Computed values

According to HSE06+D3(BJ), a neutral Se vacancy (site 1 of 2) in ZrSe2Br2 [P-1] (30-atom cell) has a calculated widest gap near the Fermi level of 2.054 eV and a calculated gap between filled and empty levels of 2.054 eV.
At the DFT (LDA) level, MgPb$_3$S$_4$(11$\bar{2}$0) surface [R$\bar{3}$m] (6.1 Å thick film) (remark: doubtful: it includes the strain energy of another functional's geometry) shows a surface energy of 0.72 J/m².
According to DFT-HSE06, a niobium atom occupying a tantalum lattice site (Nb$_\text{Ta}$) (next to 12 Co, 1 Ta and 3 W) in Ta$_3$WCo$_8$ [P3m1] (1 out of 9) has a density of states within about 0.4 eV of the Fermi level of 0.700 states/eV per atom.
According to DFT-PBEsol, a sulfur atom occupying a phosphorus lattice site (S$_\text{P}$) in Mo$_5$B$_2$P [Fmmm] (1 out of 4) has a substitution energy of 1.24 eV.
At the DFT-PBEsol level, a neutral As vacancy in CaGa2As2O7 [R32] (36-atom cell, from the pure elements) shows a formation energy of 7.75 eV.
According to rev-vdW-DF2, MoTe2 [P21/m] (remark: doubtful: it includes the strain energy of another functional's geometry) has a formation energy of -0.16 eV per atom. Measurements on it find a formation enthalpy of -84 kJ/mol (powder, 298.15 K, quoted from O'Hare and Hope).
At the BLYP level, a neutral cadmium vacancy defect (Vac$_\text{Cd}$) in Cd$_2$SnO$_4$ [C2/m] (supercell size: 28 atoms) shows a net spin moment of the cell of 2 μB and a largest spin moment on one atom of 0.511 μB.
At the DFT-r2SCAN level, Ti$_2$PtAl$_3$(10$\bar{1}$0) surface [P6$_3$/mmc] (13.4 Å thick film) (remark: doubtful: it includes the strain energy of another functional's geometry) shows a surface energy of 1.68 J/m².
At the HISS level, the (11-20) surface of Cd3Zn2Se2Te3 [R3m] (6.5 Å film) shows a calculated smallest direct gap of 2.631 eV.
According to DFT-PBEsol, VGe$_2$O$_6$(001) surface [C2/c] (7.8 Å thick film) has a surface energy of 1.28 J/m².
At the DFT-PBEsol level, AuCuGa$_2$O$_4$(11$\bar{2}$0) surface [P$\bar{6}$m2] (4.5 Å thick film) shows an electron affinity of 4.44 eV.
According to DFT-PBEsol, a sheet of SbSe$_2$ has a lattice constant a of 4.041 Å, a lattice constant b of 15.31 Å and a height between the outermost atoms of 3.172 Å.
According to DFT-r2SCAN, an oxygen atom occupying a fluorine lattice site (O$_\text{F}$) (next to 1 Co) in BiCo$_2$F$_9$ [P321] (1 out of 27) (remark: not the ground state) has a net spin moment of the cell of 23 μB and a largest spin moment on one atom of 3.186 μB.
At the DFT-PBEsol level, a neutral Ru antisite on the Al site (site 2 of 6) in Al<sub>6</sub>NiIrRu<sub>4</sub> [P4mm, tetragonal] (48 atoms/cell) shows a density of states within about 0.4 eV of the Fermi level of 0.533 states/eV per atom, a spin polarisation near the Fermi level of -3.65 %, a net spin moment of the cell of 1.651 μB and a largest spin moment on one atom of 1.062 μB.
At the DFT-r2SCAN level, the (110) surface of Hf3Ru2Ni [P4/mmm] (9.0 Å film) shows a mean distance to the nearest neighbour of 2.650 Å, a distance between the film's outermost nuclei of 6.953 Å and a shortest distance between two atoms of 2.566 Å.
According to TM, In$_5$GaSb$_6$(100) surface [C2] (6.8 Å thick film) has a calculated smallest direct gap of 0.352 eV.
According to DFT-r2SCAN, Cd5Se2STe2 [Imm2] has a hole mass (harmonic mean over directions) of 0.453 m_e and an energy of mixing from Cd5S3Te2 and Cd5Se3Te2 in the Imm2 structure of 1.675 meV/atom.
At the r2SCANh level, a silver atom occupying a cadmium lattice site (Ag$_\text{Cd}$) (site 3 of 4) in MgCd$_4$ZnTe$_6$ [P3m1] (1 out of 12) (remark: doubtful) shows a calculated widest gap near the Fermi level of 1.472 eV, a net spin moment of the cell of 0.000 μB and a largest spin moment on one atom of 0.000 μB.
According to DFT-PBEsol, a neutral nickel vacancy defect (Vac$_\text{Ni}$) in IrNiGe$_2$Si$_2$ [R$\bar{3}$m] (24-atom cell, μ$_i$ = μ$_i$(pure element)) has a formation energy of 1.98 eV.
According to HISS, Cs$_2$K$_2$OsO$_4$(010) surface [C2/m] (6.4 Å thick film) has a net magnetic moment of 0.22 μB per atom.
According to r2SCAN-L, Ba$_2$Cu$_3$O$_5$ [Cmmm] (remark: doubtful: it includes the strain energy of another functional's geometry) has a formation energy of -1.60 eV per atom.
At the DFT-r2SCAN level, a neutral C vacancy (site 5 of 6) in WMoSi4C6 [P3m1] (48-atom cell) shows a density of states within about 0.4 eV of the Fermi level of 0.311 states/eV per atom.
According to DFT-PBEsol, neutral antisite titanium on the gallium sublattice (Ti$_\text{Ga}$) in Ti$_2$Ga [I4/mmm] (in the gallium-rich limit, using a cell of 27 atoms) has a formation energy of 1.77 eV.
According to DFT-PBEsol, ZnSe [Pmmn] has a volume of 24.4 Å³ per atom. Experiment gives ZnSe (F-43m) a volume of 22.55 Å³/atom (diffraction).